Simulation summary

Crystal & Space group & System & Functional & Remark & CBM effective mass [m0] & experiment \\
\hline
La$_{3}$ScO$_{6}$ & R3 & - & r2SCAN & - & 0.97 & - \\
AlSb & F-43m & +3% biaxial strain in the (001) plane & r2SCAN & doubtful: the result may have an error that comes from the set-up or the analysis & 0.31 & unstrained AlSb (zincblende, F-43m): electron mass 0.39 m_e (X minimum) \\
Ba3SeTe2 & P3m1 & P3m1 order with 31% unlike pairs & PBEsol & - & 0.52 & - \\
ordered Hf$_{0.25}$Zr$_{0.75}$O$_{2}$ & Cmmm & pressure: 2 GPa & PBEsol & - & 0.78 & - \\
SnGeSi2O8 & Pmmm & +1.6% uniaxial strain along [010] & PBEsol & - & 0.29 & - \\
NaNS$_{2}$ & Imm2 & - & PBE & - & 1.71 & - \\
ZrSn$_{3}$S$_{8}$ & - & 2D form & rSCAN & - & 0.37 & - \\
ordered Ga$_{0.5}$Al$_{0.5}$P & R3m & +1.5% uniaxial strain parallel to [1$\bar{1}$00] & GLLB-SC & - & 0.32 & - \\
MgHgZn$_{4}$S$_{6}$ & R3m & - & LDA & - & 0.16 & - \\
ordered Sn$_{0.25}$Ge$_{0.5}$Si$_{0.25}$O$_{2}$ & Imm2 & - & r2SCAN & - & 0.28 & - \\
ZnZrO$_{3}$ & R3c & - & PBE & - & 0.48 & - \\
YScGaN3 & C2/m & on the lattice of YScAlN3 & r2SCAN & - & 0.37 & - \\
Y$_{9}$Sc$_{2}$InN$_{12}$ & C2/m & +1% uniaxial strain parallel to [001] & PBE & doubtful & 0.25 & - \\
ordered Hf$_{0.5}$Zr$_{0.5}$Ge$_{0.5}$Si$_{0.5}$O$_{4}$ & P$\bar{1}$ & - & r2SCAN & - & 0.45 & - \\
SrCaSi & Pnma & biaxial ε$_{∥}$ = -1%, (001) plane & PBEsol & doubtful: the gap is so narrow that the bands may be inverted & 0.15 & - \\
ordered Zr$_{0.8}$Hf$_{0.2}$O$_{2}$ & Immm & - & r2SCAN & - & 0.90 & - \\
PbGeSi2O8 & P3 & - & r2SCAN & - & 0.87 & - \\
SbB3O6 & C2 & - & LAK & - & 0.82 & - \\
defect chalcopyrite CdGa$_{2}$S$_{4}$ & I$\bar{4}$ & - & PBE & - & 0.22 & electron mass 0.19 m_e (single crystal, in the basal plane, 10 K, analysis of measured exciton spectra) \\
ZrO$_{2}$ & Ccce & with the lattice vectors of TiO$_{2}$ & r2SCAN & - & 1.09 & - \\
ordered SrHf$_{0.5}$Ti$_{0.5}$O$_{3}$ & Fm$\bar{3}$m & (001) plane strained biaxially by +2.4%, remaining dimensions unchanged & PBE & - & 0.71 & - \\
ordered Na$_{0.5}$Li$_{0.5}$YSe$_{2}$ & Cm & - & PBEsol & - & 0.43 & - \\
ScAlGa$_{2}$O$_{6}$ & R3 & - & AM05 & - & 0.38 & - \\
ScB5N6 & R32 & - & LDA & - & 0.67 & - \\
ordered In$_{0.5}$Ga$_{0.5}$S$_{0.5}$Se$_{0.5}$ & Pm & - & LDA & - & 0.09 & - \\
TlInI$_{2}$ & P4/mmm & - & WC & - & 0.27 & - \\
Ge$_{3}$Hf$_{3}$N$_{8}$ & Pm & - & PBEsol & - & 0.30 & - \\
HfSiO$_{4}$ & F$\bar{4}$3m & - & PBEsol & - & 0.65 & - \\
SnPtS$_{4}$ & P3m1 & - & rVV10 & - & 0.55 & - \\
GeSc4Te7 & P-3m1 & -1.6% biaxial strain in the (0001) plane & vdW-DF-cx & - & 0.59 & - \\
SiC & P3m1 & +3% uniaxial strain along [0001] & PBEsol & - & 0.35 & unstrained SiC (alpha, wurtzite, P63mc): electron mass 0.6 m_e (300 K) \\
MgY$_{2}$O$_{4}$ & I4/mmm & - & rSCAN & - & 0.52 & - \\